YGa3As2N2 (Pmm2, no. 25) by DFT-PBEsol → volume 17.5 Å³/atom
Sr2ZnPBi (P21/m, no. 11) by DFT-HSE06 → volume 31.3 Å³/atom
Y2STeSe (Cm) by r2SCAN+D3(BJ) → volume 29.3 Å³/atom
MgCrAlO4 (Imma) by rigid-ion Morse (force field) → volume 9.8 Å³/atom
SrLaAgIn (F-43m) by SevenNet-l3i5 (machine-learned potential) → volume 31.1 Å³/atom
Ag2PbBr4 (C2/m, no. 12) by PET-MAD-S 1.6 (machine-learned potential) → volume 31.7 Å³/atom
CsRbLiSb (P21/m, no. 11) by revTPSS → volume 41.7 Å³/atom
AgNCO (P21/m, no. 11) by rev-vdW-DF2 → volume 14.9 Å³/atom; vs measured: volume 14.89 Å³/atom (diffraction)
Pu2Ni2Sn (P4/mbm, no. 127) by DFT-PBEsol (remark: not the ground state) → volume 18.8 Å³/atom
VWAsP (Pmn21, no. 31) by PET-OMAD-S (machine-learned potential) → volume 14.5 Å³/atom
α-VIr (Cmmm) by DFT-r2SCAN → volume 13.6 Å³/atom; vs measured: volume 13.67 Å³/atom (diffraction)
LaZrSbO6 (P312) by DFT-r2SCAN → volume 14.5 Å³/atom